First-principles data

MgTi3C (Pm-3m, #221) by DFT-r2SCAN → unit-cell parameter a 4.247 angstrom
Ag3TaSe2Te2 (Cmm2, #35), Br atom occupying a Te lattice site, 1-in-8 replacement by DFT-r2SCAN → unit-cell parameter a 8.773 angstrom, b lattice parameter 9.335 angstrom, cell parameter along the c axis 6.249 angstrom, average bond length at the dopant site (4 nearest neighbors) 2.893 angstrom, relative change in mean atomic volume 0.801 %
CsCl-type VRu, Ca atom occupying a vanadium lattice site, with 6.25% calcium by DFT-r2SCAN → unit-cell parameter a 3.008 angstrom, average bond length at the dopant site (8 nearest neighbors) 2.738 angstrom, relative change in mean atomic volume 2.204 %
Ba4Se2IBr (P2/m, #10) by DFT-r2SCAN → unit-cell parameter a 8.169 angstrom, b lattice parameter 4.725 angstrom, cell parameter along the c axis 8.326 angstrom
MgYAu4Zn2 (R-3m, #166) by DFT-r2SCAN → unit-cell parameter a 4.483 angstrom, cell parameter along the c axis 25.27 angstrom, D_calc 11.69 g/cm³, average distance from each atom to its closest neighbor 2.747 angstrom, minimum distance between any two atoms 2.693 angstrom
LiSrBO3 (P21/c) by DFT-HSE06 → unit-cell parameter a 6.591 angstrom, b lattice parameter 6.640 angstrom, cell parameter along the c axis 7.790 angstrom, conventional unit-cell parameter β 123.7 degrees; vs lab value: a = 6.476, b = 6.684 Å (diffraction, on the paper's own axes)
In4GaAl2N7 (Cm, #8) by DFT-r2SCAN → unit-cell parameter a 14.67 angstrom, b lattice parameter 3.334 angstrom, cell parameter along the c axis 8.248 angstrom
Hg3Zn4Te7 (Cm), Ag substituting for Zn (site 1 of 4), 1 in 12 by DFT-r2SCAN → unit-cell parameter a 7.713 angstrom, b lattice parameter 4.455 angstrom, cell parameter along the c axis 25.77 angstrom, average bond length at the dopant site (4 nearest neighbors) 2.768 angstrom, relative change in mean atomic volume 0.221 %
HfSnS2Se2 (P-3m1, #164), Bi atom occupying a Sn lattice site, 1-in-4 replacement by r2SCAN+D3(BJ) → unit-cell parameter a 3.728 angstrom, cell parameter along the c axis 12.16 angstrom, average bond length at the dopant site (6 nearest neighbors) 2.715 angstrom, relative change in mean atomic volume 1.878 %
Pb3Bi2S6 (C2/m) by DFT-r2SCAN → unit-cell parameter a 13.62 angstrom, b lattice parameter 4.098 angstrom, cell parameter along the c axis 21.12 angstrom, conventional unit-cell parameter β 92.69 degrees; vs lab value: a = 13.511, b = 4.085, c = 20.649 Å (crystal structure refinement, on the paper's own axes)
TaNi2Al, (110)-oriented film, thickness t ≈ 13 Å by DFT-PBEsol → unit-cell parameter a 4.186 angstrom, b lattice parameter 5.920 angstrom, average distance from each atom to its closest neighbor 2.489 angstrom, separation of the outermost nuclei along the surface normal 10.53 angstrom
Cs2PbCrCl6 (I4/m, #87) by DFT-PBEsol → unit-cell parameter a 7.448 angstrom, cell parameter along the c axis 10.51 angstrom